| Formula | Symmetry | Case | Method | Calculated Eg [eV] | measured |
|---|---|---|---|---|---|
| tetragonal Zr2N | I41/amd, tetragonal | (001) plane strained biaxially by +3% | HSEsol | 0.00 | - |
| tetragonal VNiGa | I4mm, tetragonal | at the lattice parameters of VRuGa | DFT (r2SCAN) | 0.00 | - |
| triclinic As4S3O | P1, triclinic | +3% biaxial strain in (001), no Poisson relaxation | mBEEF | 0.46 | - |
| Au2BrI | P-421m | at 0.5 GPa | DSH | 2.98 | - |
| monoclinic RbTlCuAuI4 | C2, monoclinic | +1% uniaxial strain parallel to [100] | r2SCAN+D3(BJ) | 2.50 | - |
| Ga2SeS | Pmn21 | - | DFT (r2SCAN) | 1.85 | - |
| rhombohedral AlSiP | R3m, rhombohedral | - | DFT (r2SCAN) | 1.39 | - |
| rhombohedral Co2NiGe2 | R3m, rhombohedral | +0.8% uniaxial strain parallel to [11-20] | hybrid DFT (HSE06) | 0.00 | - |
| powellite (calcium molybdenum oxide) | - | - | DFT (PBEsol) | 3.38 | band gap 4.76 eV (single crystal, optical absorption edge) |
| MgSc3Mn2 | P4/mmm | on the lattice of MgSc3Ru2 | hybrid DFT (HSE06) | 0.00 | - |
| Fe3Co4Ge | P4/mmm | at 4 GPa | LDA (VWN) | 0.00 | - |
| tetragonal CrNi | P4/mmm, tetragonal | - | DFT (PBEsol) | 0.00 | - |
| hexagonal ZrWN2 | P-6m2, hexagonal | - | vdW-DF3-opt1 | 0.00 | - |
| rhombohedral Sr3NiO4 | R-3c, rhombohedral | - | RS-DDH | 3.68 | - |
| triclinic HgGaBr4 | P-1, triclinic | under 6 GPa pressure | B1WC | 3.32 | - |
| rhombohedral SrY2P | R-3m, rhombohedral | - | HISS+SOC | 0.00 | - |